Compound & Symmetry & Case & Theory & Bulk modulus [GPa] & experiment \\
\hline
zincblende HgSe & F-43m, No. 216 & - & revTPSS & 46 & bulk modulus = 53.8 GPa \\
ZrSiS & P4/nmm & - & RPBE & 116 & bulk modulus = 141 GPa (tetragonal PbFCl-type, high-pressure synchrotron XRD) \\
hcp Ho & - & - & rev-vdW-DF2 & 44 & bulk modulus = 42 GPa (hcp, equation of state fit) \\
TbPO4 & I4_1/amd, No. 141 & - & PBEsol, Reuss's bound at 300 K, on the crystal relaxed again in that & 139 & - \\
SnNb2C MAX phase & P6_3/mmc, No. 194 & - & DFT (r2SCAN) & 170 & bulk modulus = 180 GPa (MAX phase) \\
alpha-WC & - & - & MS2 & 413 & bulk modulus = 384 GPa (WC type) \\
hexagonal MnHoO3 & P6_3cm, No. 185 & - & DFT (LDA) & 185 & - \\
H-phase Ti2CS & - & - & rev-vdW-DF2 & 187 & bulk modulus = 191 GPa (powder, synchrotron X-ray diffraction in a diamond anvil cell to 47 GPa) \\
Bi2Ge3O9 & P6_3/m, No. 176 & - & vdW-DF2 & 45 & - \\
WB4 & P6_3/mmc, No. 194 & - & optB88-vdW & 289 & WB4 (hexagonal hP10, P63/mmc): bulk modulus = 262.5 GPa (single crystal, 295 K, single-crystal X-ray diffraction under pressure to 54 GPa) \\
rock-salt SmTe & Fm-3m & 4f electrons in the valence & PBEsol+U & 37 & bulk modulus = 40 GPa (cubic) \\
beta-GaS & P6_3/mmc, No. 194 & - & vdW-DF3-opt2 & 35 & bulk modulus = 37 GPa \\
fluorapatite (Ca5P3O12F) & - & - & revPBE, Reuss's bound, as under hydrostatic pressure & 67 & bulk modulus = 94 GPa (fluorapatite, mineral, ultrasonic) \\
half-Heusler TiCoSb & F-43m & - & DFT-PBEsol & 157 & - \\
cubic PbF2 & - & - & DFT (r2SCAN) & 77 & bulk modulus = 60.7 GPa (β) \\
PbFeO(BO3) & Pnma & - & DFT (r2SCAN) & 69 & - \\